DFT results

WRu2Pt (space group Amm2)
functional: revTPSS
cell volume per atom: 14.3 Å3/atom

C$_{8}$H$_{22}$N$_{2}$O$_{20}$ (space group P$\bar{1}$, No. 2)
functional: rev-vdW-DF2
theoretical direct band gap: 3.186 eV
measured: optical gap 4.01 eV

BaYCuS3 (space group Cmcm)
functional: vdW-DF
remark: doubtful: it includes the strain energy of another functional's geometry
ΔH$_{f}$: -1.95 eV/atom

S (space group P2$_{1}$/c, No. 14)
functional: rev-vdW-DF2
remark: doubtful
harmonic mean of the directional hole effective masses: 1.604 m_e

Sc2PAs (space group P63/mmc)
functional: optB88-vdW
density of electronic states g(E) within roughly 0.2 eV on either side of the Fermi level: 0.166 states/eV per atom

Y$_{5}$AgSe$_{8}$ (space group I$\bar{4}$, No. 82), [001]–[100] shear strain: +3.38%
functional: HSE06 hybrid DFT
strong optical absorption onset E$_{onset}$ at 10 μm⁻¹: 2.962 eV
R(589 nm): 26.88 %
n(589 nm): 3.154
absorption index k at 589 nm: 0.000
n(193 nm): 1.952
absorption index k at 193 nm: 1.992

Al3P2As (space group C2/m), Immm order
functional: GFN1-xTB (tight binding)
cell volume per atom: 16.9 Å3/atom

Cu$_{4}$Hg$_{2}$SiGeS$_{4}$Se$_{4}$ (space group P1, No. 1), 8 GPa
functional: r2SCAN meta-GGA
cell volume per atom: 19.3 Å3/atom

Ru$_{3}$Ag$_{2}$Co$_{2}$ (space group C2/m, No. 12)
functional: MACE-MPA-0 (machine-learned potential)
remark: without LO-TO splitting
highest-frequency Γ mode without LO–TO splitting: 210 1/cm

AsSbSeTe$_{2}$ (space group C2, No. 5)
functional: SevenNet-l3i5 (machine-learned potential)
remark: doubtful: it relaxed to a cell whose proportions differ from the given one's by over 8%
lowest zone-center optical phonon frequency (negative if imaginary): 25.28 1/cm

MoMn$_{2}$Al$_{5}$ (space group I4/mmm, No. 139), -1.5% axial strain in the [100] direction
functional: HSE06 hybrid DFT
remark: doubtful
E(ε) − E(0): 1.641 meV/atom
longitudinal stress in uniaxial tension (+) or compression (−): -2.253 GPa

ScLiHfSe$_{4}$ (space group Imma, No. 74)
functional: r2SCAN meta-GGA
electron effective mass m*: 0.43 m_e